Formula  Space group  Theory  Remark  Calculated band-gap energy [eV]  experiment
Y₅PdSe₄  C2/m  r²SCAN  -  0.00  -
LaAlO3  Imma  GW (G0W0 from r2SCAN)  -  5.75  LaAlO3 (R-3c): band gap 5.6 eV (single crystal, optical measurement)
Pd₈Sn₂Ge  Immm  r²SCAN  -  0.00  -
CsNa3Pa4O12  Im-3  HSE06  -  4.99  -
Rb3K2TlBr6  C2/m  HSE06  -  4.75  -
K2CuF5  P4/mmm  HSE06  -  3.63  -
ilmenite-type MnSnO₃  R3̄  r2SCAN+U  -  1.55  -
C₃H₁₁MnNO₈P₂  P1̄  HSE06  -  5.54  -
Sr₆Br₅Cl₇  Amm2  HSE06  -  6.13  -
MnVWO₆  P1̄  HSE06  -  2.64  -
CsTmBeSe₃  P2₁/m  HSE06  4f levels left out  2.89  -
RbScGeS₃  P2₁/m  HSE06  -  1.78  -